First-principles data

compound & space group & case & method & volume [Å³ per atom] & experiment \\
\hline
tetragonal PbAg$_{2}$MgS$_{4}$ & P-42m, No. 111 & - & PET-OMAD-S (machine-learned potential) & 24.0 & - \\
ZrMoSe3Te & P3m1 & at 4 GPa & r2SCAN+rVV10 & 22.1 & - \\
rhombohedral ZnMgSe$_{2}$ & R-3m, No. 166 & - & GGA-PBEsol & 19.3 & - \\
orthorhombic CdMg$_{2}$Te$_{2}$Se & Cmc2$_{1}$, No. 36 & - & PET-OMAD-S (machine-learned potential) & 31.3 & - \\
cubic double perovskite barium zinc tungstate & - & - & GGA-PBEsol & 13.2 & volume = 13.37 Å³/atom (diffraction) \\
cubic PdNi$_{3}$Si$_{8}$ & Pm-3m, No. 221 & - & GGA-PBEsol & 13.8 & - \\
Ti3W5 & Cmmm & - & PET-OMat-S (machine-learned potential) & 16.0 & - \\
tetragonal TaSrNO$_{2}$ & P4mm, No. 99 & - & LDA & 12.9 & - \\
orthorhombic SnGe & Imm2, No. 44 & - & GFN1-xTB (tight binding) & 28.3 & - \\
AgMgZn4 & P-6 & - & LDA & 15.0 & - \\
cubic CaF$_{2}$ (calcium fluoride) & Fm-3m, No. 225 & - & LDA & 12.6 & volume = 13.50 Å³/atom (100 K, diffraction) \\
L21 AlFeCo$_{2}$ & - & under uniaxial strain of +0.75% in the [111] direction & HSE & 11.6 & - \\